DFT results

We ran r²SCAN on TeO₃ [P-1] and found that its net magnetization is 0.00 Bohr magnetons per atom. When Li4Mn9Fe2GeO16 [P-4m2] is calculated with r²SCAN+U (remark: the magnetic order is undecided), the largest atomic magnetic moment is 3.94 μB, the magnetisation μ0M is 0.74 T and the min(E_non-FM) − EFM is -179 meV per magnetic atom. When Ga3Br5 [P-1] is calculated with r²SCAN+rVV10, the computed direct gap Eg^dir is 2.76 eV. We ran r²SCAN on PtGeO₃ [C2/c] and found that its formation energy per atom is -1.21 eV/atom. We ran r²SCAN on Ni₃Pd₂Cu₃ [R-3m] and found that its B0 is 185 GPa. We ran r²SCAN on AuGaZrO₄ [C2/c] and found that its energy relative to competing phases is 89 meV per atom. When Cs₃Hg₂SnBi [P2₁/m] is calculated with r²SCAN, the net magnetization is 0.00 Bohr magnetons per atom. When CsMgBe₃F₉ [P-6c2] is calculated with r²SCAN, the ρ is 3.07 g/cm³, the energy relative to competing phases is -7 meV per atom and the atomization energy per atom is 5.11 eV/atom. We ran r²SCAN on Mn₂FeO₃ [Ibam] and found that its computed band gap is 1.17 eV. When Hf₆O₁₂(O₂) [P-1] is calculated with r²SCAN+rVV10, the volume is 11.9 Å³ per atom. When CuFeO₂ [R3c] is calculated with r²SCAN+U, the net magnetization is 0.00 Bohr magnetons per atom. Experiment gives CuFeO2 (delafossite, rhombohedral, R-3m) a saturation moment per atom of 1.25 μB (powder, in a saturating field, 8 K, pulsed-field magnetization). When Ta₂Te₅ [C2/m] is calculated with r²SCAN+rVV10, the formation energy per atom is -0.36 eV/atom. We ran r²SCAN+rVV10 on In5As4P [I-4] and found that its net magnetization is 0.00 Bohr magnetons per atom. When Co₃Ge [P6₃/mmc] is calculated with r²SCAN, the formation energy per atom is 0.07 eV/atom. When Sr₂Gd₂O₅ [Pbam] is calculated with r²SCAN, the largest atomic magnetic moment is 6.85 μB, the magnetisation μ0M is 0.00 T and the min(E_non-FM) − EFM is -2 meV per magnetic atom. We ran r²SCAN on WO₂ [P2₁/m] (ISPIN = 1) and found that its volume is 12.5 Å³ per atom. As measured, WO2 (P21/c) has a volume of 11.09 Å³/atom (diffraction).